Simulation summary

crystal  symmetry  theory  ΔEf [eV/atom]  experiment
CaF2-type CoSi2  -  r2SCAN meta-GGA  -0.4  formation enthalpy = -24.6 kcal/mol (298 K)
orthorhombic LiMnO2  -  r2SCANh  -2.2  formation enthalpy = -839.4 kJ/mol (powder, 300 K)
rhombohedral Na2Sr2Ti9V2TcO28  R-3  r2SCAN+U  -2.9  -
MgFe4O7  C2/c  HSE06 hybrid DFT  -1.9  -
rhombohedral Li6BeV3O3H6F23  R3  HSE06 hybrid DFT  -2.6  -
spinel Lu2MgSe4  -  r2SCAN meta-GGA  -1.9  -
GeSi2Se6  C2/c  r2SCAN+rVV10  -0.4  -
orthorhombic FeRuO4 (iron ruthenium oxide)  Pnc2  r2SCAN meta-GGA  -1.3  -
cubic Fe-Ru compound FeRu  Pm-3m  r2SCAN meta-GGA  0.1  -
ScAlZrSe5  P-1  r2SCAN+rVV10  -1.4  -
monoclinic NiScSbO5  Cc  r2SCAN+U  -2.3  -
triclinic Co3AuO6 (cobalt gold oxide)  P-1  r2SCAN+U  -0.8  -
LuGaHfO5  P2/m  r2SCAN meta-GGA  -3.2  -
orthorhombic Li2B3ON3  Pmm2  r2SCAN meta-GGA  -1.2  -
orthorhombic BiReO4 (bismuth rhenium oxide)  Cmcm  r2SCAN meta-GGA  -1.6  -
orthorhombic Na2CrN2 (sodium chromium nitride)  Ibam  GGA-PBEsol  -0.4  -
orthorhombic Ta2MoO7 (tantalum molybdenum oxide)  Pnna  r2SCAN+U+rVV10  -2.8  -
trigonal BiSc2AlTe5 (bismuth scandium aluminum telluride)  P3m1  r2SCAN+rVV10  -0.9  -
Ba2Ti2Te5  P-1  r2SCAN meta-GGA  -1.4  -
rhombohedral Cr2Ru2O11 (chromium ruthenium oxide)  R-3c  r2SCAN+U+rVV10  -1.3  -
monoclinic Mg2Sc2Se5 (magnesium scandium selenide)  C2/m  r2SCAN+rVV10  -1.7  -
AuIn2GaO5  P-3m1  r2SCAN meta-GGA  -1.6  -
tetragonal ZnNiGeO4  P4122  r2SCAN+U  -1.7  -
orthorhombic BiPtAlSe4 (bismuth platinum aluminum selenide)  Cmc21  r2SCAN+rVV10  -0.6  -